Y2Si2O7 (P21/m)
functional: PBEsol
theoretical direct gap Eg,dir: 5.293 eV

C14H14N4O6 (P-1), at 1.5 GPa
functional: LDA
theoretical direct gap Eg,dir: 1.947 eV

MoO3 (P-421m)
functional: TASK
theoretical direct gap Eg,dir: 1.693 eV
observed: MoO3 (orthorhombic alpha-MoO3, Pnma): smallest direct gap = 3.2 eV (nanostructure, diffuse reflectance spectroscopy)

CH7N7O4 (Pc), at 3 GPa
functional: HSE06+D3
theoretical direct gap Eg,dir: 3.429 eV

AgBSe2 (I-42d)
functional: HSE06
theoretical direct gap Eg,dir: 2.676 eV

Kr (P6_3/mmc), at 2 GPa
functional: r2SCAN+D3(BJ)
theoretical direct gap Eg,dir: 8.284 eV
observed: Kr (Fm-3m) at ambient pressure: band gap = 11.6 eV (exciton series limit in absorption and reflection)

C8H6Br4 (P-1)
functional: HSE06+D3
theoretical direct gap Eg,dir: 4.250 eV

GaIn3AlN5 (Imm2)
functional: HSE06
theoretical direct gap Eg,dir: 1.357 eV
hole effective mass mh* harmonically averaged over directions: 0.362 m_0
Hill shear modulus: 76.81 GPa
Hill-averaged Young's modulus: 199.5 GPa
Hill-averaged Poisson ratio: 0.299
Vickers hardness (empirical model): 11.60 GPa

C14H8Se2 (Pbca), at 2 GPa
functional: r2SCAN+rVV10
theoretical direct gap Eg,dir: 2.397 eV

CsFeI3 (P63/mmc), spins alternating (0001) planes
functional: HSE06
theoretical direct gap Eg,dir: 3.365 eV
maximum local spin moment: 3.689 Bohr magnetons
relative energy vs. the run started from ferromagnetic order: -15.61 meV per Fe atom

GaN (Fmm2)
functional: DD-r2SCANH
theoretical direct gap Eg,dir: 3.183 eV
observed: GaN (2H, P63mc): band gap = 3.4 eV

ordered Hg0.4Cd0.6Te (R3m), cell parameters taken from Hg2Zn3Te5
functional: r²SCAN
theoretical direct gap Eg,dir: 0.611 eV

Ge2ZrSnO6 (Pm)
functional: r²SCAN
theoretical direct gap Eg,dir: 3.236 eV

KrF2 (P4_2/mnm), at 4 GPa
functional: HSE06+D3(BJ)
theoretical direct gap Eg,dir: 5.289 eV
enthalpy difference with respect to the I4/mmm structure: 31.68 meV atom⁻¹

I2Br (C2)
functional: r2SCAN+D3(BJ)
theoretical direct gap Eg,dir: 1.736 eV

CaZrN2 (I-42d)
functional: GLLB-SC
theoretical direct gap Eg,dir: 4.951 eV

Al2InAs3 (Cmc21), +1.5% uniaxial strain along [001]
functional: sX-LDA
theoretical direct gap Eg,dir: 1.476 eV

ordered ZnS0.2Te0.8 (Imm2)
functional: PBEsol
theoretical direct gap Eg,dir: 0.957 eV

Cs3Tl2GaO6 (C2/m), -0.75% (010) biaxial strain
functional: HLE16
theoretical direct gap Eg,dir: 1.882 eV

wurtzite BP (P63mc), +2.25% shear strain between [1-100] and [11-20]
functional: r²SCAN
theoretical direct gap Eg,dir: 2.677 eV
observed: BP (F-43m): smallest direct gap = 4.25 eV (film, photo- and electroreflectance)

Ne (Fm-3m)
functional: N12-SX
theoretical direct gap Eg,dir: 14.76 eV
observed: Ne (Fm-3m): band gap = 21.58 eV (at an unstated temperature, by optical transmission, on a film)

ZrSnSSe3, sheet, +1% uniaxial strain in its plane, at right angles to a shortest lattice vector
functional: HSE06
theoretical direct gap Eg,dir: 1.364 eV

ordered Sn0.5Ge0.5S0.5Te0.5 (Pm), [010] axis strained by +3%, remaining dimensions unchanged
functional: vdW-DF-C09
theoretical direct gap Eg,dir: 0.689 eV

SrCu2O2 (I41/amd)
functional: GW (G₀W₀@PBEsol)
theoretical direct gap Eg,dir: 2.521 eV
observed: band gap = 3.34 eV (polycrystal, spectroscopic ellipsometry)

ordered In0.25Al0.75S (P6_3mc), +3% (0001) biaxial strain
functional: TASK
theoretical direct gap Eg,dir: 3.192 eV

chalcopyrite AgGaSe2 (I-42d)
functional: r2SCAN50
theoretical direct gap Eg,dir: 3.885 eV
optical transition energy (median): 8.486 eV
observed: band gap = 1.83 eV (direct)

CdAlAsTe (R3m)
functional: r²SCAN
theoretical direct gap Eg,dir: 0.805 eV

CsNaBi2Ti4O12 (Amm2), -1% biaxial strain in the (001) plane
functional: HSE06
theoretical direct gap Eg,dir: 4.171 eV
E_strain: 1.801 meV atom⁻¹
mean in-plane stress (negative in compression): -1.897 GPa

MgTe (P-3m1)
functional: HSE06+D3(BJ)
theoretical direct gap Eg,dir: 2.445 eV
observed: MgTe (zincblende, F-43m): band gap = 3.4 eV (direct, low temperature)

BaPbSnO4 (Cmc21)
functional: evGW0@r2SCAN
theoretical direct gap Eg,dir: 4.396 eV

SrSnTeO6 (P312)
functional: PBE0
theoretical direct gap Eg,dir: 5.528 eV

Bi3NbO7 (C222_1), +0.8% (010) biaxial strain
functional: HSE06
theoretical direct gap Eg,dir: 3.189 eV